DFT results

compound & space group & system & method & remark & result & experiment \\
\hline
NbSe2 & P63/mmc & - & optB88-vdW & - & D(E) averaged from about 0.2 eV below to about 0.2 eV above EF 0.870 states/eV per atom & - \\
Cu2O & Pn-3m & N substituting for O, 12.5% N & PBEsol & - & lattice parameter along the a axis 4.217 Å; average distance from the dopant site to its 4 nearest neighbors 1.790 Å; ΔV_atom/V_atom -0.415 % & - \\
BiSbSe2Te & - & neutral Bi_Te (next to 4 Bi and 2 Sb) in a sheet, simulation box of 20 atoms & PBE & - & total spin moment ms of the cell 0.993 μ_B; largest single-site spin moment (m_max) 0.149 μ_B & - \\
HfZrV2S8 & P1 & - & HSE06 & doubtful: it includes the strain energy of another functional's geometry & excess enthalpy over a mechanical mixture of Pc HfVS4 and Pc ZrVS4 -0.074 meV per atom & - \\
YCo2Ni2B & C222 & - & PBEsol & - & E_f -0.4 eV atom⁻¹ & - \\
hexagonal La2O3 & P-3m1 & (0001) surface, 18.6 Å film & revPBE & - & ionization potential (IP) 5.3 eV & - \\
Zr2SSe3 & Cm & free-standing 2D crystal, 2 ML & revTPSS & doubtful & ionization potential (IP) 5.8 eV & - \\
VOCl & Pmmn & sheet, 2 layers & rev-vdW-DF2 & - & D(E) averaged from about 0.2 eV below to about 0.2 eV above EF 0.785 states/eV per atom; spin polarization ratio near the Fermi energy 100 %; largest single-site spin moment (m_max) 1.872 μ_B & - \\
(0001)-oriented NaMo3S3 surface & P63/m & 8.9 Å thick layer & PBE & - & specific surface energy 1.0 J/m^2 & - \\
(1 1 0)-oriented marcasite-type ruthenium diphosphide surface & - & 7.7 Å thick layer & PBE & doubtful: it includes the strain energy of another functional's geometry & specific surface energy 1.8 J/m^2 & - \\
TaNbRu2 & P4/mmm & (110) surface, 8.7 Å film & optB86b-vdW & - & D(E) averaged from about 0.2 eV below to about 0.2 eV above EF 0.970 states/eV per atom & - \\
ZnTe (zinc telluride) & - & Bi_Te, sublattice concentration 1/16 & PBE+D3(BJ) & doubtful: it includes the strain energy of another functional's geometry & substitutional energy 1.9 eV & - \\
In2GaAlAs4 & I-4 & - & PBEsol & - & lattice parameter along the a axis 5.890 Å; c-axis length 11.67 Å & - \\
(0 1 0)-oriented Na2Ag3Cl5 surface & C2/m & 5.9 Å thick layer & r2SCAN & - & ionization potential (IP) 5.6 eV & - \\
CsGaTe2 & C2/c & neutral V_Cs (10-fold site), simulation box of 32 atoms & PBEsol & - & computed largest spacing between adjacent energy levels near the Fermi level 1.441 eV; computed E_gap (HOMO-LUMO) 0.000 eV & - \\
LaYTaNbO8 & P2 & - & SevenNet-l3i5 (machine-learned potential) & - & E_f -3.2 eV atom⁻¹ & - \\
In2GaPAs2 & Cm & (010) surface, 8.3 Å film & WC & - & conduction band minimum below the vacuum level 3.8 eV & - \\
Ge2AsP & - & sheet & revPBE & - & ionization potential (IP) 5.3 eV & - \\
Sc2MgO4 & Fd-3m & neutral V_Sc, pure-element reservoirs, 28-atom supercell & MACE-MPA-0 (machine-learned potential) & - & defect formation enthalpy ΔHf 12.7 eV & - \\
cubic perovskite CaSnO3 & Pm-3m & - & B3LYP & - & computed E_gap 3.3 eV & CaSnO3 (orthorhombic perovskite): band gap 4.4 eV \\
WMoS4 & Pmmn & free-standing 2D crystal, 2 ML & PBE & - & harmonic mean of the directional hole effective masses 0.890 m₀ & - \\
MoP (molybdenum phosphide) & P-6m2 & - & PBEsol & - & average volume per atom 14 Å³/atom & volume 14.35 Å³/atom (diffraction) \\
MgCd4Se3Te2 & R3m & - & WC & doubtful: it includes the strain energy of another functional's geometry & E_f -0.6 eV atom⁻¹ & - \\
(0001)-oriented SrCd2As2 surface & P-3m1 & 14.7 Å thick layer & revTPSS & doubtful: it includes the strain energy of another functional's geometry & specific surface energy 0.5 J/m^2 & - \\